DFT results

Ge₂IrNiPd₂ (P-4m2, #115) by SevenNet-0 (machine-learned potential) -> volume 15 Å³ per atom
lonsdaleite (carbon) by r²SCAN -> volume 6 Å³ per atom [observed: volume 5.66 Å³/atom (diffraction)]
zirconium oxide (Pca2₁, #29) by r2SCAN+rVV10 -> volume 11 Å³ per atom [observed: volume 11.28 Å³/atom (diffraction)]
cobalt ferrite (Fd-3m, #227) by GGA-PBE -> volume 10 Å³ per atom
layered hexagonal scandium mononitride by LDA -> volume 13 Å³ per atom [observed: ScN (Fm-3m): volume 10.94 Å³/atom (diffraction)]
ordered Rb₀.₅Na₀.₅HO (Pm, #6) by PBE+D4 -> volume 17 Å³ per atom
chalcopyrite magnesium silicon arsenide (I-42d, #122) by optB88-vdW -> volume 24 Å³ per atom
bcc niobium metal by PET-MAD-S 1.6 (machine-learned potential) -> volume 18 Å³ per atom [observed: volume 17.98 Å³/atom (diffraction)]
lead difluoride (Fm-3m, #225) by PET-MAD-S 1.6 (machine-learned potential) -> volume 17 Å³ per atom [observed: volume 17.38 Å³/atom (diffraction)]
zinc-blende mercuric selenide by PET-MAD-S 1.6 (machine-learned potential) -> volume 30 Å³ per atom [observed: volume 28.07 Å³/atom (diffraction)]
Nb₂Ru₉Ta (P-3m1, #164) by GGA-PBEsol -> volume 14 Å³ per atom
lithium aluminum disulfide (C2, #5) by PBEsol+D3 -> volume 18 Å³ per atom
AgAsSr (P6₃/mmc, #194) by LDA -> volume 23 Å³ per atom [observed: volume 24.55 Å³/atom (diffraction)]
aluminum oxide chloride (Pmmn, #59) by PBE+D3 -> volume 15 Å³ per atom [observed: volume 16.71 Å³/atom (diffraction)]
Li₇Sn₂ (Cmmm, #65) by GGA-PBEsol -> volume 17 Å³ per atom [observed: volume 17.84 Å³/atom (diffraction)]
1T-hafnium disulphide (P-3m1, #164) by SevenNet-0+D3(BJ) (machine-learned potential) -> volume 21 Å³ per atom
CNTi₄ (Cmmm, #65) by GGA-PBE -> volume 13 Å³ per atom
NiSi₂Zr (Pmn2₁, #31) by GGA-PBE -> volume 15 Å³ per atom
Al₄BiLa₃O₁₂ (Im-3m, #229) by GGA-PBEsol -> volume 11 Å³ per atom
Mo₂NbO₈V (Pmmm, #47) by r²SCAN (remark: doubtful) -> volume 11 Å³ per atom
ZrTiLi2 (Imma) by GGA-PBE -> volume 20 Å³ per atom
ordered Ba₀.₂₅Sr₀.₇₅ZrO₃ (Im-3m, #229) by GGA-PBE -> volume 15 Å³ per atom
hexagonal zirconium monoxide by GGA-PBE -> volume 13 Å³ per atom [observed: ZrO (Fm-3m): volume 12.33 Å³/atom (diffraction)]
Au₃Zn (P-6m2, #187) by GGA-PBE -> volume 17 Å³ per atom [observed: Au3Zn (Cmce): volume 16.26 Å³/atom (diffraction)]